With PBE, we obtain for hexagonal perovskite BaVS3 a cell volume per atom of 22.4 A^3/atom. Measurements on it find a volume of 22.06 Å³/atom (diffraction). With r²SCAN+D3(BJ), we obtain for ordered NbS1.5Te0.5 in Pmn2_1 a cell volume per atom of 21.6 A^3/atom. Calculations on ordered Cd0.5Zn0.5Te in P-4m2 (ε_[100] = -1%, uniaxial) with MACE-MPA-0 (machine-learned potential) yield a cell volume per atom of 33.0 A^3/atom. With r2SCAN, we obtain for TaNbP2 in Imm2 (+1.5% uniaxial strain along [010]) a cell volume per atom of 15.9 A^3/atom. Calculations on GeSi5 in Pmma (ε_[010] = -1.6%, uniaxial) with PBE yield a cell volume per atom of 20.7 A^3/atom. Calculations on Ti4AlGeC2 in P-6m2 (+1.2% equibiaxial strain in (0001)) with PET-OMat-S (machine-learned potential) yield a cell volume per atom of 14.0 A^3/atom. With CHGNet 0.3.0+D3(BJ) (machine-learned potential), we obtain for cubic CsPbF3 (ε_[001] = -1%, uniaxial) a cell volume per atom of 22.8 A^3/atom. Experimentally, unstrained CsPbF3 (Pm-3m) has a volume of 21.77 Å³/atom (diffraction). Calculations on zinc-blende BeS in F-43m with PBEsol+D3(BJ) yield a cell volume per atom of 13.5 A^3/atom. With PBEsol, we obtain for YSc2InN4 in I4/mmm a cell volume per atom of 12.3 A^3/atom. Calculations on AgSiF6 in P-1 with SevenNet-l3i5 (machine-learned potential) yield a cell volume per atom of 13.2 A^3/atom. With CHGNet 0.3.0 (machine-learned potential), we obtain for MnFePd6 in Fm-3m (+1.5% equibiaxial strain in (001)) a cell volume per atom of 15.0 A^3/atom. With PBEsol, we obtain for InGaScAlO6 in Cm (+1.2% equibiaxial strain in (001)) a cell volume per atom of 12.0 A^3/atom. With MACE-MPA-0+D3(BJ) (machine-learned potential), we obtain for wurtzite AlAs in P63mc (+3% biaxial strain in the (0001) plane) a cell volume per atom of 23.8 A^3/atom. When unstrained AlAs (F-43m) is measured, the volume is 22.67 Å³/atom (diffraction). With SCAN, we obtain for HfSiO4 in Cmmm a cell volume per atom of 10.0 A^3/atom. Experiment gives HfSiO4 (I41/amd) a volume of 10.73 Å³/atom (diffraction). Calculations on ZrTiCl8 in P2 (+1% biaxial strain in the (001) plane) with PBE+D3(BJ) yield a cell volume per atom of 26.6 A^3/atom. Calculations on CrMoO6 in P4/mmm (at 7.5 gigapascals) with PET-MAD-S 1.6 (machine-learned potential) yield a cell volume per atom of 12.3 A^3/atom. With PET-MAD-S 1.6 (machine-learned potential), we obtain for SnC3 in Imm2 a cell volume per atom of 10.4 A^3/atom. Calculations on WSSe in P-3m1 with optB88-vdW yield a cell volume per atom of 20.0 A^3/atom. Calculations on zinc-blende ZnS (ε_[111] = -1%, uniaxial) with WC yield a cell volume per atom of 19.2 A^3/atom. In the lab, unstrained ZnS (F-43m) shows a volume of 20.51 Å³/atom (diffraction). With r2SCAN, we obtain for Sr2HfTiO6 in Amm2 (-1.2% uniaxial strain along [100]) a cell volume per atom of 13.0 A^3/atom. Calculations on Cu2AuIn in F-43m (at 16 GPa) with SevenNet-l3i5 (machine-learned potential) yield a cell volume per atom of 14.4 A^3/atom. With PET-OMat-S (machine-learned potential), we obtain for RuCo2NiSi8 in Pmmm a cell volume per atom of 13.6 A^3/atom. With PBEsol, we obtain for ordered Sn0.75Ge0.25O2 in C2/m a cell volume per atom of 11.5 A^3/atom. With r2SCAN, we obtain for NbO2 in I4_1/amd (-1.5% equibiaxial strain in (110)) a cell volume per atom of 11.6 A^3/atom. As measured, unstrained NbO2 (I41/a) has a volume of 11.69 Å³/atom (diffraction).